Simulation summary

[r2SCAN] Li₂Fe₃SbO₈ (No. 9): largest spin moment on one atom = 4.110 μB
[PBEsol] In₂AlAs₃ (No. 156), -3% uniaxial strain along [1-100], other dimensions held (remark: doubtful: the gap is so narrow that the bands may be inverted): electron effective mass = 0.03 m_e
[r2SCAN+D3(BJ)] SnSi₃O₈ (No. 12), Cm order (remark: doubtful: it includes the strain energy of another functional's geometry): energy relative to the P2/m order = -9.223 meV/atom
[PBE] Cu2InGaO4 (P-6m2), +0.75% uniaxial strain along [0001]: volume = 12.8 Å³/atom
[PBE] SnGe₄Si (No. 156), -1.5% biaxial strain in the (11-20) plane: strain normal to the (11-20) plane = 0.839 %
[PBEsol] kotoite-type Mg₃B₂O₆: longest distance from B to its first shell of neighbours = 1.399 Å
[EAM (force field)] L12 TaCo₃ (No. 221), -0.75% biaxial strain in the (110) plane: volume = 12.2 Å³/atom [lab value: unstrained TaCo3 (Pm-3m): volume = 12.36 Å³/atom (diffraction)]
[PBE] Ti₃Cr₂Mn₇ (No. 164): largest spin moment on one atom = 2.010 μB
[LDA] WSe3 (P4/nmm) (remark: doubtful): density of states within about 0.2 eV of the Fermi level = 0.305 states/eV per atom
[MS2] TiMoN (No. 109), +1.6% biaxial strain in the (001) plane: density of states within about 0.2 eV of the Fermi level = 0.808 states/eV per atom
[PET-OMat-S+D3(BJ) (machine-learned potential)] AlIn2N3 (P-3m1) (remark: without LO-TO splitting): highest zone-center phonon = 604 cm-1
[PBE+rVV10L] hexagonal-diamond Ge (No. 194), -1% biaxial strain in the (0001) plane: volume = 23.5 Å³/atom [lab value: unstrained Ge (Fd-3m): volume = 22.63 Å³/atom (298 K, diffraction)]
[PBE] TlInSSe (P4/mmm) (remark: without LO-TO splitting): highest zone-center phonon = 157 cm-1
[PBEsol] HfZrO4 (Cmmm), +0.8% uniaxial strain along [001] (remark: without LO-TO splitting): highest zone-center phonon = 782 cm-1
[PBE] RuCo2NiSi8 (R3m): volume = 13.5 Å³/atom
[r2SCAN] MoVP₂I₂ (No. 187), at 0.5 GPa: density of states within about 0.2 eV of the Fermi level = 0.426 states/eV per atom, spin polarisation near the Fermi level = 96.96 %, largest spin moment on one atom = 1.671 μB
[r2SCAN] Ti₃O₄Te₂ (No. 164) (remark: doubtful: it includes the strain energy of another functional's geometry): formation energy = -2.12 eV/atom
[PBE] nitratine (NaNO₃) (No. 167): volume = 13.1 Å³/atom [lab value: volume = 12.48 Å³/atom (293 K, diffraction)]
[PBE] ε-Ag2V4O11 (C2/m), -1.5% uniaxial strain along [001]: lattice constant a = 15.56 Å, lattice constant b = 3.570 Å, lattice constant c = 9.429 Å, density = 4.675 g/cm³, mean distance to the nearest neighbour = 1.792 Å, shortest distance from Ag to its first shell of neighbours = 2.292 Å [lab value: Ag2V4O11 (C2/m): a = 15.48, b = 3.582, c = 9.537 Å (on the paper's own axes)]
[optB88-vdW] AuTl₃ (No. 223): formation energy = 0.06 eV/atom
[SevenNet-l3i5 (machine-learned potential)] Pt₂Pd₂GeNi (No. 47): volume = 16.6 Å³/atom
[r2SCAN] TaIr2WO8 (Cmm2), on the lattice of TaNb2WO8 (remark: doubtful): density of states within about 0.4 eV of the Fermi level = 0.325 states/eV per atom
[HSE03] Na8Ti3SnO12 (C2), at 4 GPa: calculated smallest direct gap = 4.545 eV
[PBEsol] PdCrO₂ (No. 12), +1% biaxial strain in the (001) plane: density of states within about 0.4 eV of the Fermi level = 0.318 states/eV per atom, largest spin moment on one atom = 2.564 μB, energy relative to the unstrained cell = 1.468 meV/atom, mean in-plane stress, positive in tension = 2.505 GPa [lab value: unstrained PdCrO2 (delafossite, R-3m): ordered moment = 2.2 μB (single crystal, for Cr, 2 K, single-crystal neutron diffraction)]